r2SCAN meta-GGA gives hexagonal intermetallic Mg₂Ga (P-62c) a states at the Fermi level of 0.29 per eV per atom. r2SCAN+rVV10 predicts that triclinic C₁₅H₁₂Cl₂N₂ (P-1) has a nearest neighbours (C–H) of 1.08 Å, a nearest neighbours (C–C) of 1.38 Å, a nearest neighbours (C–N) of 1.42 Å and a nearest neighbours (C–Cl) of 1.74 Å. r2SCAN meta-GGA gives NbFeB4 (P6/mmm) a states at the Fermi level of 0.28 per eV per atom. r2SCAN meta-GGA predicts that tetragonal intermetallic SrMg₂ZnGa (I4mm) has an interband ε2 (3 eV) of 8.1 and an interband ε2 (5 eV) of 3.3. r2SCAN meta-GGA gives monoclinic lithium strontium technetium nitride LiSr₂TcN₄ (P2₁/m) an electrons per atom (filled shells, Tc 4d) of 4.6, a band centre from the valence band top (filled shells, Tc 4d) of -4.16 eV, an electrons per atom (filled shells, N 2p) of 4.3 and a band centre from the valence band top (filled shells, N 2p) of -2.01 eV. r2SCAN+rVV10 gives the 121Sb Mössbauer spectrum of tetragonal ordered LaSbTe₀.₅S₀.₅ (P4mm) an isomer shift against InSb (Sb) of -1.04 mm/s, a quadrupole coupling (Sb) of 19.75 mm/s, a field gradient Vzz (Sb) of -45.0 ×10²¹ V/m² and a field gradient's asymmetry (Sb) of 0.01. r2SCAN+rVV10 predicts that rhombohedral intermetallic Ca₂RhAl (R3m) has a mean Bader charge (Ca) of 1.06 e, a mean Bader charge (Rh) of -3.22 e and a mean Bader charge (Al) of 1.10 e. r2SCAN+rVV10 predicts that rhombohedral magnesium antimonide (Mg₃Sb₂) (R-3c) has a nearest neighbours (Mg–Sb) of 2.83 Å. r2SCAN meta-GGA gives rhombohedral radium lead thorium oxide Ra₂PbThO₆ (R-3) an electrons per atom (filled shells, Pb 6s) of 1.0, a band centre from the valence band top (filled shells, Pb 6s) of -6.53 eV, an electrons per atom (filled shells, Pb 6p) of 1.0, a band centre from the valence band top (filled shells, Pb 6p) of -3.09 eV, an electrons per atom (filled shells, Th 6d) of 1.6 and a band centre from the valence band top (filled shells, Th 6d) of -2.45 eV. HSE06 hybrid DFT gives orthorhombic iron(II) fluoride (FeF₂) (Pbcn) a sizes of the largest moments within atomic spheres (Fe) of 3.48 μB. Experiment gives FeF2 (rutile, P42/mnm) an ordered moment of 3.93 μB (single crystal, for Fe, high-energy nonresonant magnetic x-ray diffraction). r2SCAN meta-GGA gives La2IrO6 (P21/c) a mean Bader basin volume (La) of 18.2 Å³, a mean Bader basin volume (Ir) of 10.3 Å³ and a mean Bader basin volume (O) of 14.2 Å³. r2SCAN meta-GGA predicts that MgBeGeO4 (I-4) has an electrons per atom (filled shells, Ge 4s) of 0.6, a band centre from the valence band top (filled shells, Ge 4s) of -6.71 eV, an electrons per atom (filled shells, Ge 4p) of 1.0, a band centre from the valence band top (filled shells, Ge 4p) of -3.71 eV, an electrons per atom (filled shells, O 2p) of 5.1 and a band centre from the valence band top (filled shells, O 2p) of -2.04 eV. r2SCAN meta-GGA predicts that Na2RhCuH6 (P-3m1) has a nearest neighbours (Rh–H) of 1.68 Å, a nearest neighbours (Cu–H) of 1.91 Å and a nearest neighbours (Na–H) of 2.55 Å. r2SCAN+rVV10 predicts that IBr3Cl (P1) has a mean Bader basin volume (I) of 33.5 Å³, a mean Bader basin volume (Br) of 35.3 Å³ and a mean Bader basin volume (Cl) of 29.5 Å³. r2SCAN meta-GGA predicts that trigonal Ti₁₀GeSb₆ (P-31m) has a reflectance (450 nm) of 41 %, a reflectance (550 nm) of 48 %, a reflectance (633 nm) of 51 % and a reflectance (650 nm) of 52 %. r2SCAN meta-GGA gives monoclinic intermetallic La₈RuIn₂ (C2/m) a mean Bader basin volume (La) of 29.4 Å³, a mean Bader basin volume (Ru) of 32.0 Å³ and a mean Bader basin volume (In) of 40.8 Å³.